Computed values

crystal & space group & system & experiment & theory & result \\
\hline
Na3Ba2CaP2Sb & Amm2 & - & - & r²SCAN & unit-cell parameter a 4.692 Å; cell length b 13.61 Å; length of lattice vector c 8.032 Å; crystal density 3.675 g cm⁻³; average nearest-neighbour interatomic distance 3.077 Å \\
Sc$_{2}$MnRu$_{2}$Sn & C2/m & - & - & r²SCAN & unit-cell parameter a 7.927 Å; cell length b 4.575 Å; length of lattice vector c 5.534 Å; crystal density 7.707 g cm⁻³; average nearest-neighbour interatomic distance 2.746 Å; average nearest-neighbor distance around Ru (CN = 8) 2.780 Å \\
Sc2AlN3 & I4/mmm & -1% biaxial strain in the (001) plane & - & HSE & unit-cell parameter a 3.080 Å; length of lattice vector c 13.08 Å; crystal density 4.255 g cm⁻³; average nearest-neighbour interatomic distance 2.100 Å; distance from scandium to the closest atom in its first coordination shell 2.119 Å; maximum distance from Sc to its first-shell neighbors 2.339 Å \\
Cu2InGaSe2Te2 & C2 & -3% biaxial strain in the (001) plane & - & r²SCAN & unit-cell parameter a 8.128 Å; cell length b 11.45 Å; length of lattice vector c 5.907 Å; crystal density 6.013 g cm⁻³; average nearest-neighbour interatomic distance 2.471 Å; distance from selenium to the closest atom in its first coordination shell 2.404 Å \\
Cd$_{3}$Hg$_{3}$S$_{4}$Se$_{2}$ & P3m1 & - & - & r²SCAN & unit-cell parameter a 4.237 Å; length of lattice vector c 20.72 Å; crystal density 6.315 g cm⁻³; average nearest-neighbour interatomic distance 2.584 Å \\
La$_{2}$NiZn & Amm2 & +1.5% biaxial strain in the (001) plane & - & r²SCAN & unit-cell parameter a 4.631 Å; cell length b 3.979 Å; length of lattice vector c 11.21 Å; crystal density 6.461 g cm⁻³; average nearest-neighbour interatomic distance 2.787 Å; distance from nickel to the closest atom in its first coordination shell 2.647 Å \\
Pt3Al & Pm-3m & - & a = 3.876 Å (Cu3Au type); Pt3Al (phase not stated): density = 17.453 g/cm³ (X-ray) & r²SCAN & unit-cell parameter a 3.889 Å; crystal density 17.28 g cm⁻³; average nearest-neighbour interatomic distance 2.750 Å; distance from aluminum to the closest atom in its first coordination shell 2.750 Å; maximum distance from Al to its first-shell neighbors 2.750 Å \\
Ag7Sn & Fm-3m & - & - & r²SCAN & unit-cell parameter a 8.318 Å; crystal density 10.09 g cm⁻³; average nearest-neighbour interatomic distance 2.941 Å; distance from silver to the closest atom in its first coordination shell 2.941 Å; maximum distance from Ag to its first-shell neighbors 2.941 Å \\
ZnGaAlS$_{4}$ & I$\bar{4}$ & - & - & HSE & unit-cell parameter a 5.338 Å; length of lattice vector c 10.41 Å; crystal density 3.251 g cm⁻³; average nearest-neighbour interatomic distance 2.281 Å; average nearest-neighbor distance around S (CN = 3) 2.302 Å \\
IrCuAl$_{2}$ & Fm$\bar{3}$m & - & - & r²SCAN & unit-cell parameter a 5.972 Å; crystal density 9.657 g cm⁻³; average nearest-neighbour interatomic distance 2.586 Å \\
Ca$_{2}$Nb$_{2}$O$_{7}$ & C2/m & - & Ca2Nb2O7 (phase not stated): density = 4.39 g/cm³ & GGA-PBEsol & unit-cell parameter a 6.735 Å; cell length b 9.645 Å; length of lattice vector c 5.466 Å; crystal density 3.601 g cm⁻³; average nearest-neighbour interatomic distance 1.935 Å; conventional-cell β 100.9 ° \\
Cs$_{2}$PbCl$_{2}$At$_{2}$ & I4/mmm & +1% uniaxial strain along [110] & - & r²SCAN & unit-cell parameter a 5.747 Å; length of lattice vector c 19.46 Å; crystal density 4.982 g cm⁻³; average nearest-neighbour interatomic distance 3.250 Å; distance from astatine to the closest atom in its first coordination shell 3.288 Å; maximum distance from At to its first-shell neighbors 3.288 Å \\
SiAsS & P$\bar{1}$ & - & - & HSE06+D3 & unit-cell parameter a 4.407 Å; cell length b 5.834 Å; length of lattice vector c 6.252 Å; crystal density 3.126 g cm⁻³; average nearest-neighbour interatomic distance 2.226 Å; distance from arsenic to the closest atom in its first coordination shell 2.388 Å \\
CdSnP$_{2}$ chalcopyrite & - & - & a = 5.9 Å, density = 4.853 g/cm³ (chalcopyrite, X-ray) & HSE & unit-cell parameter a 5.933 Å; length of lattice vector c 11.59 Å; crystal density 4.772 g cm⁻³; average nearest-neighbour interatomic distance 2.534 Å; average nearest-neighbor distance around Cd (CN = 4) 2.581 Å \\
SbNTe & P21/c & - & - & rVV10 & unit-cell parameter a 8.757 Å; cell length b 4.797 Å; length of lattice vector c 9.945 Å; crystal density 4.230 g cm⁻³; average nearest-neighbour interatomic distance 2.239 Å; conventional-cell β 98.13 ° \\
Ta2NbMoP4 & P3m1 & - & - & r²SCAN & unit-cell parameter a 3.303 Å; length of lattice vector c 13.11 Å; crystal density 9.043 g cm⁻³; average nearest-neighbour interatomic distance 2.507 Å \\
Cd$_{2}$Hg$_{4}$STe$_{5}$ & P3m1 & +1.5% uniaxial strain along [1-100] & - & r²SCAN & unit-cell parameter a 4.616 Å; length of lattice vector c 22.30 Å; crystal density 6.929 g cm⁻³; average nearest-neighbour interatomic distance 2.768 Å; distance from sulfur to the closest atom in its first coordination shell 2.537 Å; maximum distance from S to its first-shell neighbors 2.765 Å \\
Mg$_{2}$Cd$_{2}$Hg$_{2}$TeS$_{5}$ & C2 & -3% uniaxial strain along [010] & - & HSE & unit-cell parameter a 6.041 Å; cell length b 17.12 Å; length of lattice vector c 6.039 Å; crystal density 5.117 g cm⁻³; average nearest-neighbour interatomic distance 2.528 Å; distance from cadmium to the closest atom in its first coordination shell 2.526 Å \\
CaN$_{6}$ & Fddd & - & a = 5.954, b = 11.036, c = 11.331 Å (single crystal, single-crystal X-ray diffraction, on the paper's own axes), density = 2.2 g/cm³ & r²SCAN & unit-cell parameter a 5.909 Å; cell length b 11.05 Å; length of lattice vector c 11.28 Å; crystal density 2.239 g cm⁻³; average nearest-neighbour interatomic distance 1.364 Å \\
Hg$_{2}$SbI$_{2}$ & P$\bar{1}$ & - & - & r²SCAN+D3(BJ) & unit-cell parameter a 7.307 Å; cell length b 7.661 Å; length of lattice vector c 7.815 Å; crystal density 7.142 g cm⁻³; average nearest-neighbour interatomic distance 2.729 Å \\
Na$_{3}$EuBi$_{2}$S$_{6}$ & C2/m & - & - & GGA-PBEsol & unit-cell parameter a 6.969 Å; cell length b 12.07 Å; length of lattice vector c 7.052 Å; crystal density 4.927 g cm⁻³; average nearest-neighbour interatomic distance 2.825 Å; conventional-cell β 109.2 ° \\
GeSiO$_{4}$ & Cmmm & -1% biaxial strain in the (001) plane & - & r²SCAN & unit-cell parameter a 5.987 Å; cell length b 6.051 Å; length of lattice vector c 2.792 Å; crystal density 5.408 g cm⁻³; average nearest-neighbour interatomic distance 1.794 Å; distance from germanium to the closest atom in its first coordination shell 1.855 Å \\
Heusler MgNi$_{2}$In & - & - & a = 6.167 Å (Cu2MnAl type) & r²SCAN & unit-cell parameter a 6.118 Å; crystal density 7.440 g cm⁻³; average nearest-neighbour interatomic distance 2.649 Å; shortest interatomic distance involving Ni 2.649 Å \\
MgCd$_{4}$Te$_{5}$ & R3m & +0.75% uniaxial strain along [1-100] & - & HSE & unit-cell parameter a 4.652 Å; length of lattice vector c 56.52 Å; crystal density 5.258 g cm⁻³; average nearest-neighbour interatomic distance 2.830 Å; distance from tellurium to the closest atom in its first coordination shell 2.801 Å; maximum distance from Te to its first-shell neighbors 2.846 Å \\